First-principles data

- Ni1 Sn1 (space group #194): r²SCAN shear modulus 55 GPa, Young's modulus E 143 GPa
- In2 Mg3 O12 Si3 (space group #62): GGA-PBEsol shear modulus 60 GPa, Young's modulus E 153 GPa
- TlSbO3 (space group R3m): r2SCAN+rVV10 shear modulus 58 GPa, Young's modulus E 153 GPa
- Br1 La2 O4 Y1 (space group #123): r²SCAN shear modulus 28 GPa, Young's modulus E 72 GPa
- SrSi4O9 (space group Ima2): r²SCAN shear modulus 36 GPa, Young's modulus E 92 GPa
- Al2 S1 Te2 (space group #9): r2SCAN+rVV10 shear modulus 19 GPa, Young's modulus E 47 GPa
- C5 Ta4 Zr2 (space group #12): r²SCAN shear modulus 169 GPa, Young's modulus E 415 GPa
- B6 Hf1 In4 O18 Ru1 (space group #2): r²SCAN shear modulus 79 GPa, Young's modulus E 207 GPa
- Nb3 Sb2 (space group #139): r²SCAN shear modulus 45 GPa, Young's modulus E 110 GPa
- BaMg4Si2 (space group P42/mnm): r²SCAN shear modulus 33 GPa, Young's modulus E 81 GPa
- O12 Te1 W3 (space group #1): r²SCAN shear modulus 77 GPa, Young's modulus E 165 GPa
- Sc2TeI4 (space group C2/m): r2SCAN+rVV10 shear modulus 10 GPa, Young's modulus E 26 GPa
- S8 Ta4 Th1 (space group #194): r²SCAN shear modulus 51 GPa, Young's modulus E 130 GPa
- Ag1 Ir1 O4 Zn2 (space group #164): r²SCAN shear modulus 37 GPa, Young's modulus E 104 GPa
- TiNiB2 (space group Cmcm): r²SCAN shear modulus 190 GPa, Young's modulus E 458 GPa
- Mg1 N2 Zr1 (space group #156): r²SCAN shear modulus 74 GPa, Young's modulus E 194 GPa
- La4 Si1 Te3 (space group #65): r²SCAN shear modulus 31 GPa, Young's modulus E 78 GPa
- Os1 Sc2 (space group #227): r²SCAN shear modulus 41 GPa, Young's modulus E 109 GPa
- Mg5 N2 Te2 (space group #55): r2SCAN+rVV10 shear modulus 49 GPa, Young's modulus E 121 GPa
- C2 Hf1 Sn1 Th2 (space group #194): GGA-PBEsol shear modulus 58 GPa, Young's modulus E 148 GPa
- tin(II) telluride (space group #62): r2SCAN+rVV10 shear modulus 16 GPa, Young's modulus E 39 GPa [measured: SnTe (Fm-3m): shear modulus 20.8 GPa (isotropic average of measured elastic constants), Young's modulus 51.2 GPa (ultrasonic pulse echo)]
- Cu7 Li1 Pt4 (space group #10): r²SCAN shear modulus 55 GPa, Young's modulus E 150 GPa
- beta-molybdenum ditelluride: r2SCAN+D4 shear modulus 17 GPa, Young's modulus E 44 GPa
- Hf3Cu2Ag (space group Fd-3m): r²SCAN shear modulus 25 GPa, Young's modulus E 70 GPa
- Nb1 Si1 (space group #63): r²SCAN shear modulus 107 GPa, Young's modulus E 272 GPa
- Os1 Pd1 Sb1 Te3 (space group #4): r²SCAN shear modulus 50 GPa, Young's modulus E 130 GPa
- SnSi2O5 (space group P21/c): r²SCAN shear modulus 39 GPa, Young's modulus E 89 GPa
- Ba2MgPt2Zn (space group P-4m2): r²SCAN shear modulus 16 GPa, Young's modulus E 43 GPa
- As1 Nb7 Ni1 O32 V7 (space group #1): r2SCAN+U shear modulus 98 GPa, Young's modulus E 256 GPa
- UReB4 (space group Cmmm): r²SCAN shear modulus 219 GPa, Young's modulus E 511 GPa
- Cr2 K1 Te4 (space group #11): r2SCAN+rVV10 shear modulus 13 GPa, Young's modulus E 33 GPa
- Cs3Sc7S12 (space group P31m): r2SCAN+rVV10 shear modulus 36 GPa, Young's modulus E 89 GPa